tetragonal Mg4ZnSe5 (space group I4/m, no. 87) by EV93 → theoretical minimum vertical band gap 1.647 eV
cubic Cs6OTe2 (space group Fm-3m, no. 225) by DFT (LDA) → effective mass of electrons 0.31 m_e
Ag2PbTe3 (space group Imm2) by SOGGA → formation energy 0.03 eV per atom
Cd3As2O8 (space group P-1) by HSEsol → theoretical minimum vertical band gap 3.610 eV, hole effective mass mh* harmonically averaged over directions 1.452 m_e, GH 21.48 GPa, Young's modulus E in the Hill approximation 57.59 GPa, Hill-averaged Poisson ratio 0.341, aggregate compressional wave velocity VP 3.987 km/s
orthorhombic Zn2HfO4 (space group Imma, no. 74) by DFT-r2SCAN → a-axis length 5.985 angstrom, b 6.277 angstrom, cell parameter along the c axis 8.744 angstrom, density 7.546 g/cc, ⟨dNN⟩ 2.023 angstrom
Sr2SeS2 (space group C2/m) by DFT-PBEsol → bulk modulus B0 49 GPa
cubic Pd2AgAs (space group Fm-3m, no. 225) by GAM → elastic tensor component C44 42.49 GPa, Hill-averaged Poisson ratio 0.375, aggregate compressional wave velocity VP 3.757 km/s, shear sound speed (polycrystalline) 1.681 km/s, θD^el 221.1 K
ε-FeSi (space group P213, no. 198), +3% biaxial strain in the (001) plane by PET-MAD-S 1.6 (machine-learned potential) → lowest Γ-point phonon frequency excluding acoustic modes (imaginary reported as negative) 187.1 cm-1
orthorhombic Ca2RhCuGa (space group Imm2, no. 44) by r2SCAN+SOC → V/N 20.5 Å3/atom
LiScPb2O6 (space group R3), +1.6% uniaxial strain along [11-20] by DFT-r2SCAN → energy relative to the unstrained structure 1.497 meV atom⁻¹, uniaxial stress (tension positive) 2.405 GPa
PdNi2Ga (space group P4/mmm) by r2SCAN+SOC → density of states within about 0.2 eV of the Fermi energy 0.634 states/eV per atom, maximum local spin moment 0.461 μB, maximum absolute local orbital moment 0.031 μB
cubic Li2RhGa (space group F-43m, no. 216) by HISS → density of states within about 0.2 eV of the Fermi energy 0.267 states/eV per atom, average Fermi velocity 9.668 10⁵ m/s
orthorhombic RbYLuF7 (space group Amm2, no. 38) by DFT-r2SCAN → density 4.772 g/cc, ⟨dNN⟩ 2.264 angstrom, a-axis length 4.312 angstrom, b 6.934 angstrom, cell parameter along the c axis 11.22 angstrom, mean Rb-site bond distance (CN = 10) 3.059 angstrom
ZrTiPt (space group P4/nmm) by AM05 → theoretical VBM–CBM gap 0.00 eV
orthorhombic TlNbO4 (space group Pnc2, no. 30), on the lattice of InNbO4 by r2SCAN+D3(BJ)-ATM (remark: without LO-TO splitting) → top zone-centre optical mode 854 cm-1
InN (space group F-43m) by DFT-PBEsol → Hill-averaged Poisson ratio 0.327, aggregate compressional wave velocity VP 5.458 km/s, shear sound speed (polycrystalline) 2.765 km/s, θD^el 370.0 K [expt.: InN (P63mc): Debye temperature 660 K (calorimetric, fit over narrow temperature range, heat capacity Debye fit)]
trigonal SrIrRhSe6 (space group P312, no. 149) by DFT-r2SCAN → bulk modulus B0 71 GPa
hcp Cd (space group P63/mmc, no. 194) by SOGGA → lowest Γ-point phonon frequency excluding acoustic modes (imaginary reported as negative) 44.36 cm-1
cubic SrZn5 (space group F-43m, no. 216) by DFT-r2SCAN (remark: doubtful) → density of states within about 0.2 eV of the Fermi energy 0.411 states/eV per atom
La2LuAlO6 (space group P21/c) by TASK → theoretical minimum vertical band gap 5.500 eV
ZrRh2Au (space group P4/mmm) by HSE12s (remark: without LO-TO splitting) → top zone-centre optical mode 205 cm-1
Li2ZnSnS4 (space group I-42m) by HSE06@PBE → theoretical minimum vertical band gap 2.875 eV [expt.: Li2ZnSnS4 (Pc): band gap 2.87 eV (powder, diffuse reflectance)]
trigonal NaAgZnS2 (space group P3m1, no. 156) by PET-OMat-S (machine-learned potential) → V/N 20.8 Å3/atom
orthorhombic Co4Ni (space group Immm, no. 71), +1.2% biaxial strain in the (100) plane by DFT-PBEsol → V/N 10.6 Å3/atom